First-principles data

Formula, Symmetry, Case, Method, Remark, Result, experiment
La2Ru2CGe2, "C2/m, no. 12", "Y_La, 1/8 substitution", r2SCAN+SOC, -, electronic DOS in a window of about ±0.4 eV centered on the Fermi energy 0.473 states/eV per atom, -
Ag6Cu, R-3, "(10-11) surface, 14.2 Å film", vdW-DF2, -, electronic DOS in a window of about ±0.2 eV centered on the Fermi energy 0.292 states/eV per atom, -
GeSb4S7, "P2_1/m, no. 11", "P_S (site 6 of 7), 1/28 substitution", r2SCAN+rVV10, -, substitutional energy 1.79 eV, -
V-Ru compound V7Ru, "Im-3m, no. 229", "neutral Ru_V (next to 8 V), 32-atom supercell, Ru-rich conditions", DFT-PBEsol, -, energy of formation -1.43 eV, -
YZrPSe, "R3m, no. 160", "neutral V_P, 28-site supercell", DFT (r2SCAN), -, mean radial displacement of the defect's first coordination shell (positive outward) -0.033 Å; maximum host-atom displacement 0.062 Å, -
Pd6AlSn2, P-62m, "Zn substituting for Sn, 16.7% Zn", DFT-PBEsol, -, electronic DOS in a window of about ±0.4 eV centered on the Fermi energy 0.411 states/eV per atom, -
lithium palladium bromide Li2PdBr6, "P-31m, no. 162", -, r2SCAN+D3(BJ), -, heat of formation -1.14 eV atom⁻¹, -
alpha-GaBr2, Pnna, "(001) surface, 10.0 Å film", DFT (r2SCAN), -, specific surface energy 0.05 J/m^2, -
modified spinel magnesium orthosilicate, -, "Ga_Si, 1/4 substitution", r2SCAN-L, doubtful: it includes the strain energy of another functional's geometry, substitutional energy 4.72 eV, -
monoclinic V6C5(110) surface, "C2/m, no. 12", slab thickness = 8.4 Å, DFT (r2SCAN), -, theoretical bandgap energy 0.00 eV, "bulk V6C5 (phase not stated): band gap 0 eV (metallic, no gap)"
platinum tetrafluoride, "I4_1md, no. 109", -, DFT-PBEsol, doubtful: two programs disagree under PBEsol, cell volume per atom 13.0 Å³ per atom, "PtF4 (Fdd2): volume 12.71 Å³/atom (293 K, diffraction)"
Ta-W-Mo compound TaW2Mo3, "P4/mmm, no. 123", "neutral V_W, 24-site supercell", HSE03, -, electronic DOS in a window of about ±0.4 eV centered on the Fermi energy 0.570 states/eV per atom, -
Ga3Al2PAs4, "Cm, no. 8", -, DFT (LDA), doubtful: it includes the strain energy of another functional's geometry, heat of formation -0.39 eV atom⁻¹, -
tantalum vanadium molybdenum oxide TaVMo2O11, "R3m, no. 160", "two-dimensional crystal, layer number N = 1", vdW-DF-C09, -, cleavage energy E_cl 0.71 J/m^2, -
mercury zinc selenide Hg2ZnSe3, "P3m1, no. 156", "(11-20) surface plane, slab thickness = 6.3 Å", DFT-PBEsol, -, electron affinity χ 4.43 eV, -
indium gallium aluminum arsenide In2Ga2AlAs5, "I-4m2, no. 119", "(100) surface plane, slab thickness = 6.2 Å", DFT (LDA), -, electron affinity χ 4.88 eV, -